Task: estimate the AM05 result for Ti5Co (space group P4/mmm).
Answer: volume 15.2 Å³/atom

Q: What does OFR2 give for Pd2Au (space group Fm-3m)?
A: The volume is 18.6 Å³/atom.

In experiments on La2O2Se (P-3m1) at ambient pressure, the volume is 20.44 Å³/atom (diffraction).
Q: What does PET-OMat-S (machine-learned potential) give for La2O2Se (space group P-3m1) (at 0.5 GPa)?
A: The volume is 20.8 Å³/atom.

Task: estimate the LDA result for ZnCu2GeSe2S2 (space group C2).
Answer: volume 19.2 Å³/atom

Q: What does r²SCAN give for PbPt4 (space group I4/m)?
A: The volume is 16.8 Å³/atom.

Task: estimate the GGA-PBEsol result for Ga2IrSc (space group Cmcm) (at 4.5 GPa).
Answer: volume 15.9 Å³/atom

In the lab, Pt3Zr (Pm-3m) shows a volume of 15.88 Å³/atom (diffraction).
Task: estimate the r²SCAN result for L12 Pt3Zr.
Answer: volume 16.3 Å³/atom

Task: estimate the PET-OMat-S (machine-learned potential) result for BaTe3 (space group P-421m) (remark: doubtful).
Answer: volume 35.8 Å³/atom

Task: estimate the PET-MAD-S 1.6 (machine-learned potential) result for SnAlMg4 (space group P4/mmm).
Answer: volume 25.1 Å³/atom

Q: What does r²SCAN give for PbK2F6 (space group P-3m1)?
A: The volume is 15.9 Å³/atom.

Q: What does HSE06+D3 give for BiSeCl (space group P63mc)?
A: The volume is 30.5 Å³/atom.

Q: What does Stillinger-Weber (force field) give for Zn4Hg2S3Se3 (space group P3m1) (+1% uniaxial deformation along [0001])?
A: The volume is 23.1 Å³/atom.

Task: estimate the BEEF-vdW result for Mo2STe3 (space group P-3m1) (-1% biaxial strain in the (0001) plane).
Answer: volume 24.5 Å³/atom

Q: What does GGA-PBEsol give for AuRh3 (space group P-6m2)?
A: The volume is 14.5 Å³/atom.

Task: estimate the GGA-PBEsol result for Mn3Ge (space group P63/mmc).
Answer: volume 11.5 Å³/atom

Q: What does PET-OMat-S (machine-learned potential) give for SrAg2S2 (space group I41/amd) (+2% uniaxial strain along [110])?
A: The volume is 24.7 Å³/atom.